(221) AsCu3S4 surface [P-43m]; r2SCAN; surface energy 0.34 J/m^2
ScSi2Zr2 [P4/mbm]; r2SCAN; compression modulus 125 GPa
YMgGa [P-62m]; r2SCAN; modulus of elasticity in shear 54 GPa; E 126 GPa
(130) AgNiY surface [Cmcm], sites: 1; RPA, on RPBE's structures; ΔE_H* (RPA) -0.67 eV
(010) AlCo3Fe2 surface [Cmmm]; RPBE; DFT-RPBE adsorption energy E_ads of H -0.47 eV
AgInSe3Zn [Cm], Mg_i center; the study of a defect (r2SCAN+rVV10, against HSE06's band edges); E_form (mid-gap Fermi level, growth conditions favoring the defect) 1.89 eV; interstitial E_f at EF = Eg/2 (elemental chemical potential) -0.57 eV
C40 Si2V [P6_422]; LDA; dimensionless spin-fluctuation-mediated repulsion μₛ 0.43
ordered In0.125Ga0.875As [F-43m], Ni_i center; the study of a defect (r2SCAN, against HSE06's band edges); E_form (mid-gap Fermi level, growth conditions favoring the defect) 1.71 eV; interstitial E_f at EF = Eg/2 (elemental chemical potential) 1.45 eV
O6Pb2TiZr [P4mm]; r2SCAN+rVV10; volume 13.6 Å3/atom
C2SiZr3 [P6_3/mmc]; r2SCAN; ρ_calc 5.93 g cm⁻³; formation energy with respect to competing phases 76 meV/atom; E_coh per atom 7.07 eV per atom; electronic density of states at the Fermi level N(EF) 0.28 per eV per atom
La2Zn5Sn [Amm2]; r2SCAN+rVV10; compression modulus 70 GPa
Ge7P10Sr [P1]; r2SCAN; net magnetic moment μ 0.00 μB/atom
(001) FeMo3Ta4 surface [Pmmm]; r2SCAN (remark: on the TaFe side of (001), with the saddle 0.42 eV below the gas); energy barrier for dissociating gaseous H2O on the surface (r²SCAN) 0.00 eV
GaSn2Bi [I-42d]; r2SCAN; volume 33.9 Å3/atom
In7O32PdV8 [P-1]; HSE06; ρ_calc 4.69 g cm⁻³; formation energy with respect to competing phases 17 meV/atom
Ba3O5Si [I4/mcm], gap: HSE06, wavelength: 589, thickness: 500; r2SCAN with spin-orbit coupling, by independent particles and with the shift to HSE06's gap, at 589 nm; index of refraction at λ = 589 nm with spin–orbit interaction (if hν is below the direct bandgap) 1.87; birefringence at 589 nm (if below the direct band gap, with SOC) 0.010
CN5O2Rb [Cc]; r2SCAN; volume 15.2 Å3/atom [lab value: volume = 14.79 Å³/atom (100 K, diffraction)]
Ag3BO3 [R-3c]; HSE06; calculated min. direct gap 2.36 eV; calculated band gap with SOC 2.22 eV
Gd2Sn2O7 [Fd-3m]; HSE06; calculated min. direct gap 4.59 eV; ρ_calc 7.70 g cm⁻³; formation energy with respect to competing phases -85 meV/atom [lab value: band gap = 4.9 eV (experimental value quoted from Pei et al.)]
CoNi7O48Ta16 [C2/m]; r2SCAN+U; ρ_calc 8.40 g cm⁻³; formation energy with respect to competing phases 0 meV/atom
ordered Hf1.5Zr0.5Tc [P4/mmm]; r2SCAN; ρ_calc 11.92 g cm⁻³; formation energy with respect to competing phases 11 meV/atom; E_coh per atom 6.57 eV per atom; electronic density of states at the Fermi level N(EF) 0.89 per eV per atom
La2Ir3Ge5 [Ibam]; r2SCAN; enthalpy of formation -0.83 eV per atom
Rb2V3O8 [P4bm]; r2SCAN+U; modulus of elasticity in shear 21 GPa; E 55 GPa
Pr2N [R-3m], neutral N vacancy, N-rich; r2SCAN+rVV10; ΔEf 3.74 eV